Calculated properties

- C9H10P2 (P21): PET-OMat-S+D3(BJ) (machine-learned potential) (remark: doubtful: it relaxed to a cell whose proportions differ from the given one's by over 8%) volume 11.1 Å³/atom
- tetragonal Hf5AlRh4 (P4/mmm, #123), 1.5 GPa: GGA-PBEsol D(E) averaged from about 0.2 eV below to about 0.2 eV above E_F 0.787 states/eV per atom
- trigonal CdZn5Se4Te2 (P31m, #157), +1.6% (0001) biaxial strain: PET-MAD-S 1.6+D3(BJ) (machine-learned potential) volume 25.7 Å³/atom
- C6H4BrNO3 (P21/c), at 1 GPa: r2SCAN+rVV10 volume 10.8 Å³/atom [expt.: C6H4BrNO3 (P21/c) at ambient pressure: volume = 12.58 Å³/atom (293 K, diffraction)]